Computed values

Formula, Symmetry, Case, Method, Remark, Result, experimental value
GdAlO3 perovskite, #62, -, BLYP, -, bulk modulus 174 GPa, bulk modulus 203 GPa
α-P4S3, #62, -, PBE0, it relaxed far from the starting structure, computed least direct gap 4.53 eV, -
NaBO2, #167, -, MS2, -, energy of formation -2.30 eV/atom, formation enthalpy -977 kJ/mol (298.15 K)
perovskite HoCoO3, -, -, optB88-vdW, -, volume 10.3 Å³/atom, volume 10.27 Å³/atom (diffraction)
alpha-MgH2, P42/mnm, -, BEEF-vdW, -, energy of formation -0.20 eV/atom, formation enthalpy -74.6 kJ/mol
cubic BaSnO3, Pm-3m, -, rVV10, -, energy of formation -2.38 eV/atom, -
Ba2BiFeS5, #62, -, DFT (LDA), -, longitudinal speed of sound 3.70 km/s; transverse speed of sound 2.08 km/s; Debye temperature 235 K, -
rock salt MgS, -, -, HSE06+D3, -, TO phonon at Γ 267 cm⁻¹, zone-centre TO phonon 251 cm⁻¹ (NaCl type)
WOF4, P-1, -, B3LYP, it relaxed far from the starting structure, energy of formation -2.79 eV/atom, WOF4 (C2/m): formation enthalpy -1394.4 kJ/mol (298.15 K)
AgNbO3, #57, -, optB86b-vdW, -, computed least direct gap 1.69 eV, "optical gap 2.8 eV (roughly, at an unstated temperature, by optical absorption, on a polycrystal)"
CsSmGeSe4, #19, -, SCAN, -, energy of formation -1.32 eV/atom, -
sinoite (Si2ON2), -, -, DFT (LDA), -, volume 11.7 Å³/atom, volume 11.81 Å³/atom (diffraction)
RbSb, P212121, on the r2SCAN+rVV10 structure, G0W0 from r2SCAN, -, computed band gap 1.44 eV, band gap 0.88 eV
tetragonal perovskite BaTiO3, -, -, BLYP, -, volume 14.4 Å³/atom, volume 12.86 Å³/atom (diffraction)
CsYZnSe3, #63, -, vdW-DF3-opt2, -, lattice constant a 4.129 Å; lattice constant b 15.726 Å; lattice constant c 10.873 Å, "a = 4.141, b = 15.815, c = 10.928 Å (153 K, diffraction, on the paper's own axes)"
Ag2MoO4, Fd-3m, -, PBE0, -, computed band gap 4.39 eV, "optical gap 3.38 eV (the highest of five samples, the lowest being 3.30 eV, at an unstated temperature, by diffuse reflectance, on a powder)"